Relaxed structures from a DFT study of Ti on Nb's site in Nb2O5 (C2/c)

They can include metastable forms and reference structures, such as a clean host or a free molecule. Learned potentials proposed many of the starting structures, and made any amorphous part.

A periodic cell (Nb19O50Ti, charge +1), relaxed in r2SCAN with forces of up to 0.27 eV/Å left:
70
Lattice="6.3972 -7.3394 0.0298 -7.8231 -2.4465 5.3619 -4.9713 -7.3394 -5.4214" pbc="T T T"
Nb -0.656 -13.589 -4.051
Nb -3.519 -11.048 -4.097
O -5.277 -6.936 -3.985
Ti -3.572 -6.224 -3.905
O -1.713 -14.998 -3.35
O -1.771 -10.114 -3.373
O -4.277 -9.547 -2.901
O 2.134 -11.995 -2.82
O -0.667 -12.441 -2.615
O -7.091 -10.04 -2.549
O -0.705 -7.583 -2.516
O -3.25 -11.93 -2.083
O -3.258 -6.987 -2.057
O 3.165 -9.417 -1.993
O -6.047 -12.615 -1.456
Nb -4.254 -13.371 -1.367
Nb -1.389 -10.979 -1.387
Nb -7.826 -8.537 -1.368
Nb -4.272 -8.544 -1.381
O -6.061 -7.785 -1.36
Nb -1.426 -6.049 -1.369
Nb 2.152 -10.978 -1.334
O 0.359 -10.229 -1.304
Nb 2.153 -6.065 -1.324
O 0.371 -5.329 -1.328
O -8.845 -11.956 -0.692
O -2.467 -9.453 -0.733
O 4.019 -6.926 -0.658
O -2.449 -4.517 -0.679
O -2.644 -14.438 -0.646
O -4.994 -10.067 -0.199
O -4.973 -5.154 -0.164
O 1.397 -2.685 -0.174
O -5.652 -14.877 -0.082
O 1.483 -7.539 -0.098
O -7.033 -14.495 0.022
O -1.48 -12.039 0.098
O -7.798 -9.531 0.147
O -1.437 -7.068 0.135
O -1.41 -2.14 0.168
O -10.359 -10.056 0.61
O 2.669 -5.124 0.632
O -4.008 -12.628 0.666
O -3.956 -7.698 0.657
O -3.931 -2.785 0.7
O -6.801 -11.758 1.332
Nb -5.016 -11.059 1.333
Nb -8.595 -11.01 1.318
O -0.362 -9.348 1.282
Nb -2.168 -8.625 1.295
O -6.783 -6.898 1.293
Nb -8.592 -6.187 1.315
Nb -5.01 -6.176 1.337
O -0.332 -4.441 1.317
Nb -2.103 -3.665 1.321
Nb 1.393 -8.623 1.38
O -3.182 -10.155 1.981
O -9.619 -7.703 1.956
O -3.11 -5.25 2.023
O -5.684 -9.514 2.518
O -5.66 -4.646 2.53
O 0.671 -7.135 2.597
O -2.116 -7.617 2.807
O -8.54 -5.173 2.829
O -4.638 -2.106 3.343
O -4.611 -6.988 3.367
Nb -2.825 -6.021 3.907
Nb -2.857 -10.962 3.999
O -1.07 -10.232 3.98
Nb -5.698 -3.607 4.04

A periodic cell (Nb19O50Ti, charge +3), relaxed in r2SCAN with forces of up to 0.57 eV/Å left:
70
Lattice="6.3972 -7.3394 0.0298 -7.8231 -2.4465 5.3619 -4.9713 -7.3394 -5.4214" pbc="T T T"
O -5.222 -6.709 -4.154
Nb -3.505 -11.021 -4.099
Nb -0.69 -13.487 -4.029
Ti -3.47 -6.397 -3.949
O -1.743 -10.141 -3.392
O -1.741 -15.024 -3.348
O 2.834 -11.901 -2.987
O -4.283 -9.522 -2.905
O -0.754 -7.508 -2.616
O -0.694 -12.504 -2.504
O -7.078 -10.163 -2.515
O -3.254 -7.002 -2.089
O -3.197 -11.864 -2.015
O 3.173 -9.405 -1.977
O 0.435 -10.31 -1.48
Nb -7.768 -8.719 -1.51
Nb -4.356 -13.269 -1.408
O -6.118 -12.678 -1.363
Nb -1.416 -10.901 -1.413
Nb -4.308 -8.542 -1.37
O -6.086 -7.775 -1.432
Nb -1.427 -6.148 -1.302
Nb 2.108 -6.069 -1.319
O 0.316 -5.348 -1.349
Nb 2.217 -10.869 -1.147
O -8.882 -11.871 -0.743
O -2.435 -9.408 -0.731
O 3.935 -6.964 -0.643
O -2.43 -4.558 -0.617
O -2.845 -14.614 -0.439
O -4.277 -15.028 -0.27
O -4.981 -5.228 -0.31
O -4.993 -10.057 -0.214
O 1.41 -7.615 -0.176
O 1.399 -2.756 -0.23
O -7.801 -9.538 0.124
O -7.851 -14.367 0.166
O -1.431 -11.922 0.158
O -1.416 -7.079 0.231
O -1.438 -2.181 0.233
O -3.96 -12.539 0.62
O -10.361 -10.203 0.609
O -3.966 -2.811 0.622
O -3.966 -7.708 0.664
O 2.472 -5.245 0.713
Nb -8.526 -11.043 1.249
O -6.871 -6.881 1.234
O -6.76 -11.793 1.329
O -0.374 -9.338 1.322
Nb -5.042 -6.173 1.261
Nb -8.547 -5.94 1.308
Nb -2.068 -3.837 1.305
Nb -5.006 -11.011 1.354
Nb -2.183 -8.629 1.377
Nb 1.355 -8.52 1.408
O -0.313 -4.506 1.42
O -3.202 -5.268 1.947
O -3.18 -10.161 2.021
O -9.956 -7.414 2.196
O -5.717 -4.645 2.439
O -5.713 -9.499 2.501
O 0.676 -7.018 2.512
O -2.137 -7.631 2.898
O -8.502 -5.134 2.907
O -4.699 -6.982 3.338
O -4.661 -2.122 3.301
Nb -2.957 -6.117 4.023
Nb -5.713 -3.644 3.977
Nb -2.857 -10.934 4.111
O -1.073 -10.217 4.054

A periodic cell (Nb19O50Ti, charge +3), relaxed in r2SCAN with forces of up to 0.53 eV/Å left:
70
Lattice="6.3972 -7.3394 0.0298 -7.8231 -2.4465 5.3619 -4.9713 -7.3394 -5.4214" pbc="T T T"
Nb -0.711 -13.584 -4.052
Nb -3.506 -11.021 -4.096
O -5.332 -6.991 -3.992
Ti -3.648 -6.371 -3.994
O -1.755 -10.105 -3.369
O -1.747 -14.996 -3.332
O 2.806 -11.919 -2.923
O -4.278 -9.551 -2.909
O -0.65 -12.44 -2.614
O -0.754 -7.474 -2.616
O -7.099 -10.031 -2.537
O -3.205 -11.942 -2.054
O -3.271 -7.007 -2.062
O 3.158 -9.397 -1.96
O -6.064 -12.628 -1.457
Nb -1.38 -10.927 -1.438
O 0.447 -10.313 -1.427
Nb -7.841 -8.524 -1.369
Nb -4.298 -8.541 -1.387
O -6.079 -7.781 -1.359
Nb -4.277 -13.341 -1.341
Nb -1.45 -6.117 -1.293
Nb 2.123 -6.049 -1.329
O 0.33 -5.351 -1.342
Nb 2.247 -10.885 -1.134
O -2.441 -9.448 -0.753
O -8.86 -11.962 -0.694
O 3.997 -6.936 -0.661
O -2.692 -14.465 -0.568
O -2.423 -4.551 -0.594
O -4.967 -5.222 -0.26
O -4.988 -10.065 -0.2
O 1.394 -2.707 -0.199
O -5.681 -14.912 -0.091
O 1.469 -7.542 -0.093
O -7.062 -14.51 0.042
O -1.436 -11.95 0.135
O -7.783 -9.55 0.127
O -1.396 -7.105 0.2
O -1.42 -2.172 0.191
O -4 -12.579 0.632
O -10.366 -10.064 0.567
O 2.672 -5.119 0.624
O -3.945 -7.718 0.656
O -3.94 -2.81 0.65
Nb -8.545 -6.006 1.234
Nb -8.553 -11.011 1.273
Nb -5.028 -11.023 1.347
O -0.367 -9.38 1.263
Nb -2.187 -8.66 1.329
O -6.831 -6.903 1.272
Nb -5.024 -6.195 1.29
O -6.797 -11.783 1.352
Nb 1.334 -8.568 1.421
O -0.29 -4.482 1.368
Nb -2.035 -3.71 1.374
O -3.191 -10.179 2.005
O -3.127 -5.264 2.022
O -10.017 -7.455 2.119
O -5.709 -9.505 2.512
O -5.671 -4.657 2.458
O 0.646 -7.139 2.612
O -2.126 -7.645 2.832
O -8.55 -5.161 2.832
O -4.633 -6.989 3.343
O -4.639 -2.128 3.321
Nb -2.849 -6.05 3.905
Nb -2.841 -10.947 4.049
O -1.058 -10.245 3.988
Nb -5.691 -3.644 3.987
